Calculations on rhombohedral intermetallic Mg4RhPd2Ag (R-3m, no. 166) with WC yield an atomic volume of 15.9 Å^3/atom. Calculations on orthorhombic intermetallic Hf2Ti2In (Pmmm, no. 47) (-2% biaxial strain in the (001) plane) with DFT (PBEsol) yield an atomic volume of 19.3 Å^3/atom. Calculations on tetragonal rubidium silver fluoride (Rb2AgF5) (P4/mmm, no. 123) (-0.5% uniaxial strain along [100]) with DFT (PBEsol) yield an atomic volume of 19.6 Å^3/atom. Calculations on SrPdSb3 (I4mm) with DFT (r2SCAN) yield an atomic volume of 27.4 Å^3/atom. Calculations on rhombohedral intermetallic Sc4IrAu2Zn (R-3m, no. 166) with BEEF-vdW yield an atomic volume of 19.1 Å^3/atom. Calculations on Sc2Bi2Sb2S9 (Cm) with PET-OMAD-S+D3(BJ) (machine-learned potential) yield an atomic volume of 22.1 Å^3/atom. Calculations on trigonal lithium silver thallium selenide (LiAg2TlSe2) (P-3m1, no. 164) with PET-OMat-S (machine-learned potential) yield an atomic volume of 23.5 Å^3/atom. With DFT (PBEsol), we obtain for hexagonal magnesium ruthenium palladium silicide (Mg3RuPd2Si3) (P-62m, no. 189) an atomic volume of 15.0 Å^3/atom. With BEEF-vdW, we obtain for tetragonal yttrium titanium germanide (YTiGe) (I4/mmm, no. 139) an atomic volume of 21.2 Å^3/atom. As measured, it has a volume of 20.85 Å³/atom (diffraction). With DFT (r2SCAN), we obtain for orthorhombic intermetallic Hf3Nb (Cmcm, no. 63) an atomic volume of 21.1 Å^3/atom. Calculations on tetragonal intermetallic Pt2NiGa (P4/mmm, no. 123) with SCAN yield an atomic volume of 13.3 Å^3/atom. Calculations on Ca2Zn6SiGe (Amm2) with PET-OMat-S (machine-learned potential) yield an atomic volume of 18.8 Å^3/atom. With r2SCAN+rVV10, we obtain for rhombohedral Bi2Sb2Te3 (R-3m, no. 166) an atomic volume of 33.3 Å^3/atom. With MACE-MPA-0+D3(BJ) (machine-learned potential), we obtain for tetragonal LiCuBi2O2S2 (P-4m2, no. 115) an atomic volume of 15.8 Å^3/atom. With SevenNet-l3i5 (machine-learned potential), we obtain for monoclinic Ba3Sr3Pb2SbGe3 (C2, no. 5) (-2% biaxial strain in the (010) plane) an atomic volume of 35.2 Å^3/atom. Calculations on CeRu2BP (Cmcm) with DFT (PBEsol) yield an atomic volume of 15.0 Å^3/atom. With DFT (r2SCAN), we obtain for trigonal intermetallic Fe3CoPdMn (P3m1, no. 156) (at 20 GPa) an atomic volume of 11.5 Å^3/atom. With PET-OMAD-S+D3(BJ) (machine-learned potential), we obtain for thoreaulite (Ta2SnO6) an atomic volume of 12.6 Å^3/atom. When Ta2SnO6 (Cc) is measured, the volume is 12.85 Å³/atom (diffraction). Calculations on tetragonal ordered MnSn0.5Ge0.5 (I4mm, no. 107) (+1% biaxial strain in the (001) plane) with MACE-MPA-0 (machine-learned potential) yield an atomic volume of 16.8 Å^3/atom. Calculations on orthorhombic intermetallic Nb5Ni (Cmmm, no. 65) (-1% uniaxial strain along [001]) with DFT (PBEsol) yield an atomic volume of 16.2 Å^3/atom. In the lab, unstrained Nb5Ni (Fd-3m) shows a volume of 16.44 Å³/atom (diffraction). With hybrid DFT (HSE06), we obtain for LuNi2 Laves phase (Fd-3m, no. 227) an atomic volume of 14.6 Å^3/atom. In the lab, it shows a volume of 14.69 Å³/atom (diffraction). With HISS, we obtain for rhombohedral hafnium zirconium sulfide (Hf5ZrS3) (R3, no. 146) an atomic volume of 19.3 Å^3/atom. Calculations on orthorhombic MgLi2SiS4 (Aem2, no. 39) with DFT (PBEsol) yield an atomic volume of 20.2 Å^3/atom. With DFT (PBEsol), we obtain for monoclinic intermetallic Pt2Pd5 (C2/m, no. 12) an atomic volume of 14.6 Å^3/atom. With r2SCAN+D3(BJ), we obtain for Zr5SSe9 (P3m1) (at 4.5 GPa) an atomic volume of 22.9 Å^3/atom. With DFT (r2SCAN), we obtain for tetragonal molybdenum iridium cobalt silicide (Mo4IrCoSi2) (P-4m2, no. 115) an atomic volume of 14.0 Å^3/atom. Calculations on tetragonal intermetallic Sc4PdAg3 (P4/mmm, no. 123) with DFT (r2SCAN) yield an atomic volume of 19.4 Å^3/atom. Calculations on C10H6Cl2CuI4N2 (P-1) with rVV10 yield an atomic volume of 17.3 Å^3/atom. Measurements on C10H6Cl2CuI4N2 (P-1) find a volume of 18.06 Å³/atom (293 K, diffraction). With DFT (PBEsol), we obtain for tetragonal manganese cobalt cadmium silicide (MnCoCdSi) (P4mm, no. 99) (+1.2% biaxial strain in the (100) plane) an atomic volume of 13.1 Å^3/atom. With BEEF-vdW, we obtain for beta-MoSi2 (P6222) an atomic volume of 13.5 Å^3/atom. Experiment gives MoSi2 (I4/mmm) a volume of 13.42 Å³/atom (diffraction). With DFT (PBEsol), we obtain for B2 CoFe (Pm-3m, no. 221) (-0.8% uniaxial strain along [001]) an atomic volume of 10.9 Å^3/atom. In experiments on unstrained CoFe (Pm-3m), the volume is 11.66 Å³/atom (diffraction). Calculations on rhombohedral intermetallic Pt3Cu4 (R3m, no. 160) with DFT (PBEsol) yield an atomic volume of 13.2 Å^3/atom.